First-principles data

According to HSE06, the (001) monoclinic LaTiO<sub>3</sub> surface (C2/m, monoclinic) (11.7 Å thick) has a calculated electronic band gap of 0.22 eV. As measured, bulk LaTiO3 (Pnma) has a band gap of 0.1 eV (300 K, optical conductivity). According to r2SCAN+rVV10, monoclinic ordered Ba<sub>0.5</sub>Sr<sub>0.5</sub>RuTeO<sub>6</sub> (C2, monoclinic) has a calculated electronic band gap of 0.50 eV. At the LDA level, monoclinic TaWReS<sub>6</sub> (Cm, monoclinic) shows a calculated electronic band gap of 0.55 eV. At the PBEsol level, the (001) cubic BaAgSi surface (P2<sub>1</sub>3, cubic) (6.8 Å thick) shows a calculated electronic band gap of 0.00 eV. At the HSE03 level, monoclinic MgRuO<sub>4</sub> (P2/c, monoclinic) shows a calculated electronic band gap of 0.00 eV. At the HSE06 level, rhombohedral Sr<sub>3</sub>Zn<sub>3</sub>SiGe<sub>2</sub> (R32, rhombohedral) shows a calculated electronic band gap of 0.00 eV. At the r2SCAN+SOC level, the (100) surface of GdRuSi (P4/nmm) (4.2 Å film) shows a calculated electronic band gap of 0.00 eV. At the HSEsol+SOC level, the (010) orthorhombic ZrGe surface (Cmcm, orthorhombic) (15.1 Å thick) shows a calculated electronic band gap of 0.00 eV. In the lab, bulk ZrGe (Pnma) shows a band gap of 0 eV (metallic, no gap). At the r2SCAN level, orthorhombic ordered Zr<sub>2</sub>Al<sub>0.75</sub>In<sub>0.25</sub> (Imm2, orthorhombic) shows a calculated electronic band gap of 0.00 eV. According to HSEsol, the (100) monoclinic Ca<sub>2</sub>Hf<sub>3</sub>O<sub>8</sub> surface (C2/m, monoclinic) (10.5 Å thick) has a calculated electronic band gap of 4.57 eV. At the HSE12s+SOC level, a (100) film of La<sub>2</sub>Ru<sub>2</sub>Ga<sub>2</sub>C (film thickness ~13 Å, plane indexed on the ordered lattice, Al replacing the outermost Ga atoms) shows a calculated electronic band gap of 0.00 eV. At the HISS+SOC level, hexagonal Hf<sub>3</sub>PdNiCuAl<sub>3</sub> (P-6, hexagonal) shows a calculated electronic band gap of 0.00 eV. According to WC, the (010) orthorhombic Hf<sub>2</sub>CrN<sub>3</sub> surface (Immm, orthorhombic) (8.9 Å thick) has a calculated electronic band gap of 0.00 eV. At the HSE06 level, the (001) monoclinic NbV<sub>2</sub>Ga<sub>2</sub> surface (C2/m, monoclinic) (9.7 Å thick) shows a calculated electronic band gap of 0.00 eV. According to HSE06+D3(BJ), a sheet of NbSn2S6 (P-31m) (3 layers) has a calculated electronic band gap of 0.00 eV. According to HSE12, a sheet of AuHS (Aem2) (3 layers) has a calculated electronic band gap of 3.17 eV. At the TM level, HfTiVSi2Ge (Pmmn) shows a calculated electronic band gap of 0.00 eV. According to vdW-DF2, the (100) tetragonal CuCd<sub>2</sub>InS<sub>4</sub> surface (I-42m, tetragonal) (14.1 Å thick) has a calculated electronic band gap of 0.64 eV. According to HSE06, the (11-20) trigonal ordered Hf<sub>0.5</sub>Ti<sub>1.5</sub>BiP surface (P3m1, trigonal) (7.3 Å thick) has a calculated electronic band gap of 0.00 eV. At the TM level, Ni3Sn2In (Cmcm) shows a calculated electronic band gap of 0.00 eV. According to HSE06, the (11-20) trigonal NaRhS<sub>2</sub> surface (P-3m1, trigonal) (5.4 Å thick) has a calculated electronic band gap of 0.26 eV. At the HSE06 level, the (100) tetragonal MoAl<sub>4</sub> surface (I4/m, tetragonal) (9.8 Å thick) shows a calculated electronic band gap of 0.00 eV. According to r2SCAN+rVV10, the (010) monoclinic RuRh<sub>2</sub>Co<sub>2</sub>Al<sub>5</sub> surface (Cm, monoclinic) (8.2 Å thick) has a calculated electronic band gap of 0.00 eV. According to HSE06, the (101) surface of Ta2Ru3Al (P4/mmm) (11.8 Å film) has a calculated electronic band gap of 0.00 eV.